Computed values

At the PBEsol level, GdH3 (P63/mmc) (-2% biaxial strain in the (0001) plane) shows an atomic volume of 9.3 Å3/atom. As measured, unstrained GdH3 (P-3c1) has a volume of 10.13 Å³/atom (diffraction).
According to HSE06, Rh2CuNiAl2 (Cmcm) (remark: doubtful: it includes the strain energy of another functional's geometry) has a formation energy from the elements of -0.39 eV/atom.
At the r²SCAN level, Sc6In2N (Fm-3m) (+1.5% biaxial strain in the (111) plane) shows an atomic volume of 20.8 Å3/atom.
According to HSE06, Zr2SnC MAX phase (P63/mmc) has a C33 of 259.9 GPa, a C44 of 103.0 GPa, a Hill-averaged Poisson ratio of 0.233, a polycrystalline longitudinal sound velocity of 6.015 km s⁻¹, an isotropic aggregate V<sub>S</sub> of 3.548 km s⁻¹ and a Debye temperature from elastic wave velocities of 447.9 K.
At the GW (G0W0 from HSE06) level, Y<sub>6</sub>MoO<sub>12</sub> (R-3, No. 148) shows a computed bandgap energy of 4.56 eV.
At the DSH level, GaAl4Sb2As3 (I-4m2) shows a computed min. direct gap of 1.475 eV.
At the SevenNet-0+D3(BJ) (machine-learned potential) level, ZrTiPd<sub>2</sub>Si<sub>2</sub> (R3m, No. 160) shows a C44 of 1.80 GPa, a Hill-averaged Poisson ratio of 0.473, a polycrystalline longitudinal sound velocity of 5.013 km s⁻¹, an isotropic aggregate V<sub>S</sub> of 1.127 km s⁻¹ and a Debye temperature from elastic wave velocities of 148.1 K.
According to optB86b-vdW, C5FeO5 (C2/c) (at 4 GPa) has a computed bandgap energy of 3.45 eV.
At the HSE06+D3(BJ) level, alpha-Bi<sub>2</sub>SeO<sub>5</sub> shows a computed bandgap energy of 4.09 eV.
At the LDA level, Sr2Pt3AuPb4 (P-4m2) (remark: doubtful: it includes the strain energy of another functional's geometry) shows a formation energy from the elements of -0.41 eV/atom.
At the HSE06+D3(BJ) level, AuBr<sub>3</sub> (P2<sub>1</sub>/c, No. 14) (remark: doubtful: it includes the strain energy of another functional's geometry) shows a formation energy from the elements of -0.29 eV/atom. Measurements on it find a formation enthalpy of -53.26 kJ/mol (298 K).
According to MACE-MPA-0 (machine-learned potential), Co<sub>2</sub>Pd<sub>2</sub>Cu<sub>3</sub> (Imm2, No. 44) (+1% uniaxial strain parallel to [100]) has a strain energy per atom of 0.581 meV/atom and a stress along the uniaxial loading direction (positive for tension) of 1.439 GPa.
According to optPBE-vdW, MnAg<sub>2</sub> (C2/m, No. 12) has an atomic volume of 17.0 Å3/atom.
At the r²SCAN level, ErCoC (P4<sub>2</sub>/mmc, No. 131) (+0.8% uniaxial strain parallel to [100]) (remark: doubtful: the cells may be in different spin or electronic states, so their differences needn't come from the stated change) shows an atomic volume of 14.8 Å3/atom.
At the PBEsol level, FeRhPd (P4/nmm, No. 129) shows an atomic volume of 13.2 Å3/atom.
At the PBEsol level, Sn<sub>3</sub>Pb<sub>5</sub>O<sub>8</sub> (Cm, No. 8) shows an atomic volume of 18.4 Å3/atom.
According to HISS, PbBiAsSe<sub>5</sub> (P-1, No. 2) has an atomic volume of 29.4 Å3/atom.
At the HSE06 level, α-Zn<sub>2</sub>V<sub>2</sub>O<sub>7</sub> shows a computed min. direct gap of 4.358 eV.
At the AM05 level, Mn<sub>2</sub>Fe<sub>3</sub>Pt<sub>2</sub>Ni<sub>3</sub> (P4/mmm, No. 123) (remark: doubtful: it includes the strain energy of another functional's geometry) shows a formation energy from the elements of -0.06 eV/atom.
At the Tersoff (force field) level, 4H-Ge (applied [11-20]–[1-100] shear of +1.5%) shows a strain energy per atom of 0.930 meV/atom and a shearing stress of 0.881 GPa.
At the r2SCAN+rVV10 level, CsMg3ZnPAs2 (Pmm2) (-0.5% biaxial strain in the (010) plane) shows a hole effective mass (harmonic mean over directions) of 0.447 m0 and a median energy of optical transitions of 4.394 eV.
At the LDA level, Ba<sub>2</sub>WInO<sub>6</sub> (Fm-3m, No. 225) (using the Ba<sub>2</sub>WAlO<sub>6</sub> cell parameters) shows a DOS near E<sub>F</sub> (about ±0.2 eV) of 0.683 states/eV per atom.
According to r2SCAN+D3(BJ), C<sub>18</sub>H<sub>15</sub>NO<sub>2</sub> (P2<sub>1</sub>, No. 4) (remark: doubtful: the cell isn't fully relaxed) has a hole effective mass (harmonic mean over directions) of 4.685 m0.
At the PET-OMAD-S (machine-learned potential) level, Sn<sub>3</sub>WN<sub>6</sub> (Cmc2<sub>1</sub>, No. 36) shows a formation energy from the elements of 0.09 eV/atom.
According to PBEsol, La<sub>3</sub>Au<sub>3</sub>Sb<sub>2</sub>AsH<sub>3</sub> (R3, No. 146) (remark: doubtful: the gap is so narrow that the bands may be inverted) has a hole effective mass (harmonic mean over directions) of 0.150 m0.
According to PBEsol, Nb3Ru4In (R-3m) has a lowest optical-branch frequency at the BZ center (negative for an imaginary mode) of 91.63 cm⁻¹.
At the SCAN level, LaCu<sub>2</sub>Ga<sub>2</sub> (P4/nmm, No. 129) (using the LaIr<sub>2</sub>Ga<sub>2</sub> cell parameters) shows a DOS near E<sub>F</sub> (about ±0.2 eV) of 0.587 states/eV per atom.
According to LDA (VWN), NiIn<sub>4</sub> (I4/mmm, No. 139) has a DOS near E<sub>F</sub> (about ±0.2 eV) of 0.478 states/eV per atom.
According to PBEsol, Rb<sub>2</sub>Pb<sub>2</sub>PAs (P3m1, No. 156) has a compression modulus of 24 GPa.
At the SevenNet-l3i5 (machine-learned potential) level, CoNb<sub>6</sub> (I4/mmm, No. 139) shows an atomic volume of 17.2 Å3/atom.
At the r2SCAN+rVV10+SOC level, Mo<sub>6</sub>SnPb (P4/mmm, No. 123) shows a formation energy from the elements of 0.44 eV/atom.
According to r2SCAN+rVV10, Li<sub>2</sub>ReI<sub>6</sub> (P-31m, No. 162) (remark: not the ground state) has a compression modulus of 14 GPa.